At the r2SCAN level, Pd3PtCu6 (space group P21/m) shows a density ρ of 11.49 g cm⁻³, a decomposition energy (negative if stable) of 15 meV per atom, an atomization energy per atom of 4.26 eV/atom and a D(EF) of 0.24 per eV per atom.
According to r2SCAN, SrCaMgP2 (space group Cmc21) has a ΔHf of -1.27 eV/atom.
According to r²SCAN+rVV10, (HI)(I2) (space group P2_1/c) has a ΔHf of 0.03 eV/atom.
At the r2SCAN level, InGeS3 (space group P-31m) shows a calculated energy gap of 1.57 eV.
According to r2SCAN, Hf2NiP (space group P2_1/m) (anion: P) has a reaction energy for hydrolysis to PH3 of -0.99 eV per H₂O.
According to r2SCAN, a half-Heusler ZrRhSb(110) slab has an IP of 4.09 eV.
At the r²SCAN+DMFT at 600 K level, HfV3O9 (space group C2) (double counting: following, bands: r2scan, kelvin: 600) shows a fraction of states at the poorer edge of the gap from a single magnetic species in dynamical mean-field theory of 18 %.
According to r²SCAN, quasi-harmonic to first order, BaCuSF (barium copper sulfur fluoride) (space group P4/nmm) has a r2SCAN-calculated average linear thermal expansivity at T = 300 K of 23.4 ×10⁻⁶ K⁻¹, a r2SCAN-calculated mean Grüneisen constant at 300 K of 2.23, a constant-volume thermal pressure coefficient at 300 K from the r2SCAN functional of 4.55 MPa/K, an axial thermal expansivity along a at T = 300 K from r²SCAN of 29.3 ×10⁻⁶ K⁻¹, an αb (300 K, r2SCAN) of 29.3 ×10⁻⁶ K⁻¹ and a thermal expansion coefficient along the c axis at 300 K calculated with r2SCAN of 11.6 ×10⁻⁶ K⁻¹.
According to HSE06, Bi2Mg4O9 (space group P-3c1) has a calculated energy gap of 3.03 eV.
According to r2SCAN, HfZrSb (space group Pnma) has a volume per atom of 22.3 Å³ per atom.
According to r²SCAN+rVV10, Zn5In2Te8 (space group P2) has a total magnetic moment per atom of 0.00 μB per atom.
At the r2SCAN level, ZrCuAl (space group Imma) shows a ΔHf of -0.46 eV/atom.
At the r²SCAN+rVV10 level, the (10-12) surface of Ge3Te2S (space group P-3m1) shows an IP of 4.37 eV.
According to HSE06, Ba3CrO6 (space group C2/m) has a total magnetic moment per atom of 0.00 μB per atom.
According to r2SCAN, zinc-blende manganese sulfide has a volume per atom of 21.3 Å³ per atom. In experiments on MnS (F-43m), the volume is 21.95 Å³/atom (diffraction).
At the r2SCAN level, LaSnF7 (space group P2_1/c) shows a bulk modulus K of 39 GPa.
At the r2SCAN level, a Na3PdIn3O8(0001) slab (space group R-3m) shows an IP of 2.78 eV.
At the r²SCAN, of the electrons alone, at long wavelengths level, Mg3V2O8 (magnesium orthovanadate) (space group Cmce) shows an index of refraction of 1.890 and a birefringence Δn of 0.025.
At the r2SCAN level, Co2VSe3 (space group P6_3/mmc) shows a volume per atom of 17.0 Å³ per atom.
At the r2SCAN level, Nb7V (space group I4/mmm) shows a shear modulus μ of 32 GPa and a Young's modulus of 89 GPa.
According to r²SCAN+rVV10, the (100) surface plane of PdAs2 (palladium diarsenide) (space group Pa-3) has a surface energy σ of 1.13 J m⁻².
According to r2SCAN, the (201) surface of BaAu3Sb (space group P4/nmm) has a WF of 3.49 eV.
According to r2SCAN, a cubic Laves phase LaRh2(100) slab has a WF of 3.26 eV.
At the r2SCAN level, Ba2CeTa2N6 (space group I4/mmm) shows a shear strain γ at the maximum of the stress–strain curve of 15 % and a (001)[100] ideal shear strength of 5.56 GPa.
According to r²SCAN+rVV10, kieserite (MgSO4·H2O) has a volume per atom of 9.7 Å³ per atom. Measurements on it find a volume of 9.89 Å³/atom (diffraction).
According to r2SCAN, a Re2Be(312) slab (space group I4/mcm) has a WF of 4.86 eV.
At the r2SCAN level, Ir3Ge (space group I4/mcm) shows a total magnetic moment per atom of 0.00 μB per atom.
At the HSE06 level, Lu2Mo4O15 (space group P2_1/c) shows a calculated energy gap of 4.77 eV.
According to r2SCAN, an IrGe2(331) slab (space group Fm-3m) has a WF of 4.73 eV.
At the r²SCAN+rVV10 level, ScPt2In (space group Fm-3m) shows a density ρ of 13.18 g cm⁻³, an atomization energy per atom of 5.78 eV/atom and a D(EF) of 0.424 per eV per atom.
According to r2SCAN, ordered Hg0.5Cd0.5Se0.5S0.5 (space group R3m) has a volume per atom of 27.4 Å³ per atom.
At the r²SCAN+rVV10 level, CoC5H5O4NS·3H2O (space group P2_1) shows a shear modulus μ of 11 GPa and a Young's modulus of 30 GPa.